- epsilon-niobium nitride: r2SCAN meta-GGA atomic volume 10.7 Å³/atom; vs lab value: NbN (Fm-3m): volume 10.50 Å³/atom (diffraction)